- MgDy in Pm-3m: r²SCAN volume 28.7 Å³ per atom [expt.: volume = 27.13 Å³/atom (diffraction)]
- cubic CsO4Cl in F-43m, -1% uniaxial strain along [110]: r²SCAN volume 20.1 Å³ per atom [expt.: unstrained CsO4Cl (F-43m): volume = 21.01 Å³/atom (diffraction)]
- PbGeSSe in Pm, #6: rev-vdW-DF2 volume 25.1 Å³ per atom
- 2H-CuInO2 in P63/mmc, -2.4% biaxial strain in the (0001) plane: MACE-MPA-0 (machine-learned potential) volume 13.9 Å³ per atom [expt.: unstrained CuInO2 (R-3m): volume = 13.60 Å³/atom (diffraction)]